First-principles data

DFT (r2SCAN) gives SrPbS2O8 in P-3m1 an average volume per atom of 16.1 Å3/atom.
r2SCAN+rVV10 predicts that GeSc$_{2}$Te$_{4}$ in R-3m, no. 166 (under biaxial strain of +0.5% in the (0001) plane) has an average volume per atom of 29.3 Å3/atom.
DFT (r2SCAN) gives anatase-type TaNO a lowest optical-branch frequency at the BZ center (negative for an imaginary mode) of 99.43 cm^-1, an orientationally averaged electronic relative permittivity ε$_{r}$,∞ of 6.691 and a long-wavelength refractive index n$_{∞}$ averaged over polarisation directions of 2.587.
hybrid DFT (HSE06) gives Cs2VMnF6 in Fm-3m (on the lattice of Rb2VMnF6) a lowest optical-branch frequency at the BZ center (negative for an imaginary mode) of 88.47 cm^-1.
DFT (r2SCAN) gives InB$_{3}$SbAs$_{3}$ in Pm, no. 6 a ΔE$_{f}$ of 0.16 eV per atom.
HSE06+D3(BJ) predicts that ZrSHCl in R3m, no. 160 (uniaxial strain ε = +2.4% along [1-100]) (remark: without LO-TO splitting) has a maximum zone-center phonon frequency (no LO-TO splitting) of 1416 cm^-1.
SCAN predicts that Hg$_{2}$SnSiAs$_{4}$ in I-4, no. 82 (remark: doubtful: it includes the strain energy of another functional's geometry) has a ΔE$_{f}$ of -0.02 eV per atom.
DFT (LDA) predicts that Ba$_{2}$SbH in P4/nmm, no. 129 has a ΔE$_{f}$ of -1.00 eV per atom.
When CdS (F-43m) is measured, the highest zone-centre phonon is 246 cm⁻¹ (film, 4.1 nm, 100 K, in situ resonant Raman). DFT (r2SCAN) gives zinc-blende CdS in F-43m, no. 216 ([001], [110] shear strain component = +2.25%) (remark: without LO-TO splitting) a maximum zone-center phonon frequency (no LO-TO splitting) of 228 cm^-1.
OFR2 gives ZrHf$_{2}$O$_{6}$ in Cm, no. 8 a directionally averaged hole effective mass (harmonic mean) of 2.707 m0.
r2SCAN+rVV10 gives Fe$_{2}$Ga$_{2}$S$_{5}$ in P-3m1, no. 164 (+2.4% axial strain along [11-20] at fixed cross-section) (remark: not the ground state) an avg. NN distance r$_{NN}$ of 2.325 Å, a smallest first-neighbour distance of gallium of 2.203 Å and a maximum first-shell bond length around gallium of 2.348 Å.
DFT-PBEsol predicts that SnHg2TeSSe in P2_1 (P = 1 GPa) has a density ρ of 7.617 g/cm3, an avg. NN distance r$_{NN}$ of 2.627 Å, a smallest first-neighbour distance of sulfur of 2.549 Å and a relative change in volume ΔV/V$_{0}$ of -8.541 %.
DFT (r2SCAN) predicts that CsMgRhCl$_{6}$ in P312, no. 149 has a ΔE$_{f}$ of -1.64 eV per atom.
DFT-PBEsol gives Ti$_{2}$GeO in R3m, no. 160 a ΔE$_{f}$ of -1.46 eV per atom.
evGW0@r2SCAN predicts that ZnSiO$_{3}$ in Amm2, no. 38 (at the lattice parameters of ZnGeO$_{3}$) has a theoretical E$_{g}$ of 5.83 eV.
HSEsol predicts that AgCuSn$_{2}$ in P4/mmm, no. 123 has an elastic stiffness constant C$_{11}$ of 115.6 GPa, an elastic stiffness constant C$_{12}$ of 60.12 GPa, an elastic stiffness constant C$_{13}$ of 61.32 GPa, an elastic stiffness constant C$_{33}$ of 113.1 GPa and an elastic stiffness constant C$_{44}$ of -7.59 GPa.
hybrid DFT (HSE06) gives PbCd$_{5}$Se$_{6}$ in C2/m, no. 12 an electron effective mass m* of 0.22 m0.
DFT (LDA) predicts that Pt$_{3}$Sn$_{2}$S$_{2}$ in R-3m, no. 166 has a ΔE$_{f}$ of -0.45 eV per atom.
DFT-PBEsol gives Pd$_{5}$Ag in P4/mmm, no. 123 an average volume per atom of 14.9 Å3/atom.
DFT-PBEsol predicts that V4Ir in C2/m has an elastic-constant Debye temperature T$_{D}$ of 452.3 K.
DFT (r2SCAN) predicts that Li$_{4}$AgI$_{5}$ in R3m, no. 160 has an average volume per atom of 33.5 Å3/atom.
DFT-PBEsol predicts that Mg$_{3}$Y$_{2}$Sc in P4/mmm, no. 123 has a mean density of states in a window of roughly ±0.2 eV centred on E$_{F}$ of 1.304 states/eV per atom, a G$_{Hill}$ of 22.74 GPa, a VRH Young's modulus of 58.52 GPa, an elastic stiffness constant C$_{11}$ of 56.05 GPa, an elastic stiffness constant C$_{12}$ of 40.78 GPa and an elastic stiffness constant C$_{13}$ of 39.78 GPa.
MACE-MPA-0 (machine-learned potential) gives Sc$_{3}$SiC in Pm-3m, no. 221 a G$_{Hill}$ of 81.21 GPa, a VRH Young's modulus of 194.6 GPa, a Γ-point frequency of the computational cell's topmost phonon branch of 492.0 cm^-1, a VRH Poisson's ratio of 0.198, a longitudinal acoustic velocity (polycrystalline average) of 7.995 km/s and a polycrystalline shear wave velocity of 4.906 km/s.
MACE-MPA-0 (machine-learned potential) predicts that Na$_{2}$CN$_{2}$ in C2/m, no. 12 has a ΔE$_{f}$ of -0.54 eV per atom.
hybrid DFT (HSE06) predicts that MgPbP$_{2}$O$_{8}$ in C2/m, no. 12 has a theoretical E$_{g}$ of 2.76 eV.
EAM (force field) gives Pt$_{2}$AgAu$_{5}$ in I4/mmm, no. 139 a lowest optical-branch frequency at the BZ center (negative for an imaginary mode) of 48.75 cm^-1.
r2SCAN-L predicts that LaAuZn2Sn in Imm2 has a mean density of states in a window of roughly ±0.2 eV centred on E$_{F}$ of 0.362 states/eV per atom.
DFT (r2SCAN) predicts that Sr$_{3}$PbSe$_{4}$ in P4/mmm, no. 123 (under biaxial strain of -1% in the (001) plane) has a strain energy per atom of 2.367 meV atom⁻¹ and an average in-plane stress (tensile positive) of -1.278 GPa.
evGW@r2SCAN gives Mg$_{2}$Hg$_{2}$Se$_{3}$Te in P3m1, no. 156 (under biaxial strain of -1% in the (0001) plane) a theoretical E$_{g}$ of 0.88 eV.
DFT (r2SCAN) predicts that AlScZr$_{2}$ in P4mm, no. 99 has a density ρ of 4.897 g/cm3, an avg. NN distance r$_{NN}$ of 3.029 Å, a cell parameter a of 3.209 Å, a lattice constant c of 8.377 Å and an average of the 12 shortest interatomic distances from the Al site of 3.052 Å.
hybrid DFT (HSE06) predicts that ZnAl$_{4}$P$_{4}$S in R3m, no. 160 (at the lattice parameters of ZnGa$_{4}$P$_{4}$S) has a theoretical E$_{g}$ of 2.30 eV.
As measured, GaAl2N3 (alloy, P63mc) has a band gap of 4.87 eV (film, optical transmittance and reflectance). PBEsol+D3(BJ) predicts that GaAl$_{2}$N$_{3}$ in Imm2, no. 44 (under 9 GPa) has a theoretical lowest direct bandgap of 3.338 eV.